First-principles data

Hg8SeSTe6 (space group Amm2)
functional: B3LYP
remark: doubtful: the k-mesh, or the interpolation on it, may be too coarse
calculated band gap: 0.50 eV

(11-20)-oriented AlGaN2 surface (space group P3m1), film thickness 9.4 Å
functional: PBE0@PBE
calculated band gap: 4.34 eV

(11-20)-oriented SnPbSSe surface (space group P3m1), film thickness 8.1 Å
functional: HSE03
remark: doubtful: the cells may differ in a second way, such as a distortion that only some of them made, so their differences needn't come from the stated change
calculated band gap: 1.00 eV

Cs3As2I9 (space group P-3m1)
functional: LAK
calculated band gap: 1.61 eV

Pt2GeSi (space group Pmc21), (110) surface, 9.3 Å film
functional: DFT (LDA)
calculated band gap: 0.00 eV

TaW, slab model of the (100) surface, roughly 8 Å in thickness, outermost Ta sites occupied by Nb
functional: DFT-PBEsol
calculated band gap: 0.00 eV

wurtzite cadmium selenide (space group P63mc)
functional: PBE+D3(BJ)
calculated band gap: 0.85 eV
observed: band gap = 1.8 eV (hexagonal)

(1 1 0)-oriented CsRb surface (space group Pm-3m), film thickness 12.2 Å
functional: DFT-PBE
calculated band gap: 0.00 eV

SrBiO2Cl (space group Cmcm)
functional: DFT-r2SCAN
calculated band gap: 3.87 eV
observed: band gap = 3.5 eV (powder)

SnGe3O4 (space group I4mm)
functional: HSEsol
calculated band gap: 1.66 eV

W2Mo2S5Se3 (space group Cm), sheet, 1 layer
functional: HSE06@PBE
calculated band gap: 2.30 eV

In3AlGa2P3As3 (space group Cm)
functional: HSE06@PBE
calculated band gap: 0.94 eV